r²SCAN gives ordered LiTa0.5Nb0.5O3 (P4/mmm) (remark: without LO-TO splitting) a highest zone-center phonon of 920 cm-1.

rVV10 predicts that Li2AgIn (Fm-3m) (remark: without LO-TO splitting) has a highest zone-center phonon of 329 cm-1.

PBE+D3(BJ) predicts that ordered In0.5Al0.5As0.5Sb0.5 (R3m) (remark: without LO-TO splitting) has a highest zone-center phonon of 353 cm-1.

PBE+D3(BJ) gives ordered SnSe1.25S0.75 (Cm) (under uniaxial strain of +4.5% in the [001] direction, other dimensions fixed) (remark: without LO-TO splitting) a highest zone-center phonon of 297 cm-1.

DFT-LDA predicts that rock-salt LiCl (Fm-3m) (remark: without LO-TO splitting) has a highest zone-center phonon of 230 cm-1. In the lab, LiCl (Fm-3m) shows a highest zone-centre phonon of 201 cm⁻¹ (film, far-infrared transmission).

PET-MAD-S 1.6 (machine-learned potential) gives NbGe2 (I4/mmm) (remark: without LO-TO splitting) a highest zone-center phonon of 208 cm-1.

Stillinger-Weber (force field) gives zinc-blende GaN (under 1.5 GPa) (remark: without LO-TO splitting) a highest zone-center phonon of 872 cm-1. When GaN (F-43m) at ambient pressure is measured, the highest zone-centre phonon is 552 cm⁻¹.

GGA-PBE gives chalcopyrite GaCuTe2 (remark: without LO-TO splitting) a highest zone-center phonon of 194 cm-1.

r²SCAN gives MgO (Fm-3m) (at 10 GPa) (remark: without LO-TO splitting) a highest zone-center phonon of 450 cm-1. As measured, MgO (rocksalt, Fm-3m) at ambient pressure has a highest zone-centre phonon of 396.5 cm⁻¹ (single crystal, 295 K, infrared reflectance).

MACE-MPA-0 (machine-learned potential) gives Ru (under biaxial strain of -3.6% in the (11-20) plane) (remark: without LO-TO splitting) a highest zone-center phonon of 286 cm-1.

GGA-PBEsol predicts that ordered Ga0.5Al0.5As (P-4m2) (under biaxial strain of -4.5% in the (001) plane) (remark: without LO-TO splitting) has a highest zone-center phonon of 414 cm-1.

Stillinger-Weber (force field) predicts that a nanosheet of ordered W0.5Mo0.5S2 (isotropic in-plane strain of +1%) (remark: without LO-TO splitting) has a highest zone-center phonon of 498 cm-1.